DFT results

When NaCl-type SrSe is calculated with HSE06@PBE, the calculated lowest direct bandgap is 3.724 eV. Experimentally, it has a smallest direct gap of 4.47 eV (NaCl structure, 2 K, at X).

When the (1 1 0) facet of L10 PtNi in P4/mmm (3.8 Å slab) is calculated with PBE (remark: doubtful: it includes the strain energy of another functional's geometry), the surface energy per unit area is 2.3 J/m2.

We ran PBEsol on the (11-20) facet of KYF4 in R-3m (10.1 Å slab) and found that its surface energy per unit area is 0.4 J/m2.

We ran PBEsol on a (001) slab of NbH (approx. thickness 8 Å, F instead of the outermost H) and found that its work function φ is 5.1 eV.

We ran PBEsol on the (0 0 1) facet of Li4NH in I41/a (12.3 Å slab) and found that its surface energy per unit area is 0.9 J/m2.

When a Bi_Mo center (next to 6 S) in MoSeS in P-3m1 (25% Bi doping) is calculated with WC, the calculated E_LUMO − E_HOMO is 0.000 eV.

When a sheet of CdMnBr4 is calculated with WC, the electron effective mass is 0.99 m_0.

When the (11-20) facet of WZ AlAs (4.0 Å slab) is calculated with RPBE (remark: doubtful: it includes the strain energy of another functional's geometry), the surface energy per unit area is 0.5 J/m2.

When a two-dimensional crystal of TaAsBr in R3m (3 ML) is calculated with PBE+D3(BJ), the mean nearest-neighbour (NN) spacing is 2.606 Å, the thickness t measured between outermost atomic centres is 16.08 Å and the average interlayer spacing is 6.316 Å.

When Ba4HfZrPb2O12 in I4/mmm is calculated with MACE-MPA-0 (machine-learned potential), the compression modulus is 123 GPa.

When Ag10SbPS8 in Cm is calculated with r2SCAN, the mean interatomic distance between antimony and its 3 nearest neighbouring atoms is 2.448 Å and the mean interatomic distance between phosphorus and its 3 nearest neighbouring atoms is 2.157 Å.

When a Hf_Ta center in TiTaGe2Si2 in C2 (on 1 of 6 sublattice sites) is calculated with PBEsol, the substitutional energy is -0.4 eV.

We ran PBEsol on monoclinic HfO2 in P21/c and found that its cell volume per atom is 11 A^3/atom. In the lab, it shows a volume of 11.53 Å³/atom (diffraction).

When a neutral P_Nb center (site 7 of 8) in Nb8As3P5 in Cm (pure-element reservoirs, 32-atom supercell) is calculated with PBE (remark: doubtful: it includes the strain energy of another functional's geometry), the E_form is 4.2 eV.

We ran PBE+D3(BJ) on a two-dimensional crystal of BeSiCTe in R3m (4 ML) and found that its cleavage energy Ecl is 0.7 J/m2.

When the (11-20) facet of CsICl2 in R-3m (6.0 Å slab) is calculated with PBEsol (remark: doubtful: it includes the strain energy of another functional's geometry), the surface energy per unit area is 0.1 J/m2.